Calculated properties

Crystal & Symmetry & System & observed & Functional & Remark & Result \\
\hline
Ni2CuSn4 & R-3m & -1% (0001) biaxial strain & - & r²SCAN & - & strain perpendicular to the (0001) plane 0.845 % \\
Cu2MnCl4 & I-4 & - & - & PET-OMat-S (machine-learned potential) & - & GH 8.38 GPa; E_Hill 22.15 GPa; elastic stiffness constant C11 26.92 GPa; elastic stiffness constant C12 17.42 GPa; elastic stiffness constant C13 17.50 GPa; elastic stiffness constant C33 27.90 GPa \\
Hf2ZrSiS8 & P-42m & - & - & HSE06 & - & mean atomic volume 19.2 Å³ per atom \\
Sc2Ga4AlInO12 & C2 & +1% axial strain in the [100] direction & - & PBEsol & - & effective mass of electrons 0.34 m0 \\
Ge4SeTe3 & Pm & +1.6% [100] uniaxial strain, lateral dimensions fixed & - & LDA & - & total energy per atom referenced to zero strain 1.173 meV per atom; uniaxial stress (tension positive) 1.180 GPa; mh* (harmonic average over directions) 0.198 m0 \\
Au2GaAsSe4 & I-4 & - & - & mBJ & - & effective mass of electrons 0.37 m0 \\
MgSc3C & Cmmm & - & - & MACE-MPA-0 (machine-learned potential) & - & GH 43.31 GPa; E_Hill 108.4 GPa; isotropic Poisson ratio (VRH) 0.252; longitudinal acoustic velocity (polycrystalline average) 6.703 km/s; polycrystalline transverse sound velocity 3.860 km/s; θD from elastic constants 473.6 K \\
YLu2Sc3Pd6 & Immm & - & - & r²SCAN & - & maximum first-shell bond length around yttrium 2.963 Å \\
CuSn2O3 & P4mm & using the CdSn2O3 cell parameters & - & rev-vdW-DF2 & - & average nearest-neighbor distance 2.133 Å; average Cu-site bond length (4 nearest neighbors) 1.994 Å \\
IrPtAg2Al4 & P4mm & - & - & PBEsol & - & calculated VBM–CBM gap 0.00 eV \\
CrRh3 & Pm-3m & - & - & r²SCAN & - & electronic density of states near the Fermi level (within about 0.2 eV) 1.007 states/eV per atom; average Fermi velocity 5.026 10⁵ m/s; spin polarisation near the Fermi level 23.05 %; largest single-site spin moment (m_max) 2.683 μB \\
PtO2F & C222_1 & - & - & optB86b-vdW & doubtful: it includes the strain energy of another functional's geometry & E_f -0.44 eV/atom \\
V3Cr5 & Cmmm & - & - & PET-OMat-S (machine-learned potential) & - & mean atomic volume 12.1 Å³ per atom \\
KLaAs & Imm2 & at 6 GPa & - & PBEsol & - & electronic density of states near the Fermi level (within about 0.2 eV) 0.581 states/eV per atom \\
SrPt4Sn & F-43m & - & - & r²SCAN & - & E_f -0.59 eV/atom \\
Hf2Au4Cd3 & P-3m1 & - & - & HSE06 & - & mean atomic volume 19.2 Å³ per atom \\
CoPt2Ni3 & Pmmm & at 4 GPa & - & PBEsol & - & electronic density of states near the Fermi level (within about 0.2 eV) 1.316 states/eV per atom; spin polarisation near the Fermi level -58.83 %; largest single-site spin moment (m_max) 1.809 μB \\
Sr2HfIrO6 & C2/m & - & - & HSE06 & doubtful & calculated VBM–CBM gap 0.26 eV \\
AuIn3P2Te2 & P-4m2 & - & - & PBEsol & - & compression modulus 57 GPa \\
Cs2UO4 & Cmmm & - & - & r2SCAN+SOC & - & calculated Eg (direct) 1.989 eV \\
IrCo4Ag & P3m1 & - & - & HISS & - & calculated VBM–CBM gap 0.00 eV \\
Sc5Ga3N8 & C222 & - & - & PET-OMat-S (machine-learned potential) & - & compression modulus 195 GPa \\
In5AlP4Sb2 & Cm & - & - & PBEsol & - & calculated VBM–CBM gap 0.00 eV \\
Sr4Pt3P & Pmm2 & - & - & rMS-RPBEl & - & electronic density of states near the Fermi level (within about 0.2 eV) 0.298 states/eV per atom \\
Cd2Hg3S5 & R3m & -2.4% axial strain in the [1-100] direction & - & HSE06 & - & calculated Eg (direct) 0.893 eV; total energy per atom referenced to zero strain 2.436 meV per atom; uniaxial stress (tension positive) -1.185 GPa \\
Hg3BiI3 & Pm & - & - & HSE06 & doubtful: it includes the strain energy of another functional's geometry & E_f -0.31 eV/atom \\
GaAl2N2As & P3m1 & - & - & HSE06 & doubtful: it includes the strain energy of another functional's geometry & E_f -0.70 eV/atom \\
Mg2Cu & P-3m1 & - & Mg2Cu (Fddd): volume 18.22 Å³/atom (diffraction) & WC & - & mean atomic volume 18.3 Å³ per atom \\
Zr3PtNiAgAl3 & P-62m & - & - & r2SCAN-L & doubtful: it includes the strain energy of another functional's geometry & energy per atom referenced to the P-6 atomic arrangement -0.564 meV per atom \\
WPd3 & Pm-3m & - & - & PET-OMat-S (machine-learned potential) & - & E_f 0.13 eV/atom \\
YTaO4 & Cmc2_1 & +1.5% axial strain in the [001] direction & - & r²SCAN & doubtful & mh* (harmonic average over directions) 2.229 m0 \\
TiNbV2Pd12 & I4/mmm & - & - & MACE-MPA-0 (machine-learned potential) & without LO-TO splitting & top zone-centre optical mode 230 cm^-1 \\